formula & space group & system & method & V/N [Å3/atom] & measured \\
\hline
Cu8 S9 Sn2 & P1, no. 1 & - & r2SCAN & 18.5 & - \\
BiCoO3 & Pnma & no spin & r2SCAN+U & 10.9 & - \\
Hg2AlTaO6 & R-3 & - & r2SCAN+rVV10 & 11.2 & - \\
Ag1 Cd1 In1 S3 & P2$_1$, no. 4 & - & r2SCAN & 24.9 & - \\
NaCl-type lanthanum monotelluride & - & - & r2SCAN+rVV10 & 33.7 & volume 33.11 Å³/atom (diffraction) \\
Fe1 La2 Li1 O6 & R-3, no. 148 & - & r2SCAN+U & 11.3 & - \\
Ho1 Ni1 Sb2 & P4/nmm, no. 129 & - & r2SCAN & 21.9 & - \\
Al4 Ir1 La1 Si2 & P4/mmm, no. 123 & - & r2SCAN & 18.3 & - \\